Computed values

With HSE, we obtain for MgO3Zn2 (space group Cmc21) a computed bandgap of 3.46 eV. When MgO3Zn2 (alloy, P63mc) is measured, the band gap is 3.99 eV (film, optical transmission).